First-principles data

Within r2SCAN+rVV10, monoclinic SnPtS<sub>2</sub>Se<sub>2</sub> in Pm, no. 6 is found to have an atomic volume of 22.3 Å^3/atom.
hexagonal CoFe in P-6m2, no. 187 was studied in MACE-MPA-0 (machine-learned potential), where its atomic volume equals 11.6 Å^3/atom. In experiments on CoFe (Pm-3m), the volume is 11.66 Å³/atom (diffraction).
orthorhombic In<sub>2</sub>GaN<sub>3</sub> in Cmc2<sub>1</sub>, no. 36 was studied in PET-OMat-S (machine-learned potential), where its atomic volume equals 14.5 Å^3/atom.
Ga2Al2AsP3 in Fmm2 was studied in GGA-PBE, where its atomic volume equals 21.5 Å^3/atom.
Within GGA-PBE, WMoGeSi3 in P4mm is found to have an atomic volume of 14.1 Å^3/atom.
Within MACE-MPA-0 (machine-learned potential), hexagonal ordered Sc<sub>2</sub>In<sub>0.5</sub>Ga<sub>0.5</sub> in P-6m2, no. 187 is found to have an atomic volume of 22.1 Å^3/atom.
monoclinic W<sub>4</sub>Re in C2/m, no. 12 was studied in PET-MAD-S 1.6 (machine-learned potential), where its atomic volume equals 15.7 Å^3/atom.
Within GGA-PBEsol, α-NaS is found to have an atomic volume of 22.0 Å^3/atom. In the lab, NaS (R-3m) shows a volume of 26.23 Å³/atom (diffraction).
Within rev-vdW-DF2, monoclinic ordered NbSnS<sub>2.5</sub>Se<sub>1.5</sub> in Cm, no. 8 is found to have an atomic volume of 23.4 Å^3/atom.
Within MACE-MPA-0 (machine-learned potential), hexagonal TaMoC<sub>2</sub> in P-6m2, no. 187 is found to have an atomic volume of 11.0 Å^3/atom.
Within PET-MAD-S 1.6+D3(BJ) (machine-learned potential), alpha-CaH<sub>2</sub> is found to have an atomic volume of 11.5 Å^3/atom. Experimentally, CaH2 (Pnma) has a volume of 12.23 Å³/atom (293 K, diffraction).
triclinic Ge<sub>2</sub>HfSiN<sub>4</sub>O<sub>2</sub> in P1, no. 1 was studied in SevenNet-l3i5 (machine-learned potential), where its atomic volume equals 15.1 Å^3/atom.